Simulation summary

GaSb (space group P4/mmm) was studied in SCAN, where its density of states within about 0.2 eV of the Fermi level equals 0.503 states/eV per atom and its mean Fermi velocity equals 10.15 10⁵ m/s.
Sn₂Zn₃Pt₃ (space group Pmm2) (+2% biaxial strain in the (010) plane, other dimensions held) was studied in PBE, where its density of states within about 0.2 eV of the Fermi level equals 0.360 states/eV per atom.
Within MS2, bcc Li is found to have a density of states within about 0.2 eV of the Fermi level of 0.459 states/eV per atom, a mean Fermi velocity of 8.757 10⁵ m/s, a Drude plasma energy (mean over directions) of 6.870 eV and a resistivity times mean free path, ρλ (mean over directions) of 9.414 10⁻¹⁶ Ω m². In experiments on Li (Im-3m), the plasma energy is 6.4 eV (Drude fit to optical data).
Pt₂Se₃Te (space group P3m1) was studied in r2SCAN+rVV10, where its density of states within about 0.2 eV of the Fermi level equals 0.269 states/eV per atom.
Ni₃CoSi₄ (space group Pm) (on the lattice of PtNi3Si4) was studied in r2SCAN+rVV10, where its density of states within about 0.2 eV of the Fermi level equals 0.290 states/eV per atom.
Within PBEsol, fluorite-type Al₂Pt (space group Fm-3m) is found to have a density of states within about 0.2 eV of the Fermi level of 0.393 states/eV per atom and a mean Fermi velocity of 9.927 10⁵ m/s.
Sn₈CuAu (space group C222) (+4.5% shear strain between [100] and [001]) was studied in PBEsol, where its density of states within about 0.2 eV of the Fermi level equals 0.456 states/eV per atom, its energy relative to the unstrained cell equals 6.143 meV/atom and its shear stress equals 1.709 GPa.
Within PBEsol, NbSi₃C₂Ge₂ (space group P3m1) is found to have a density of states within about 0.2 eV of the Fermi level of 0.375 states/eV per atom.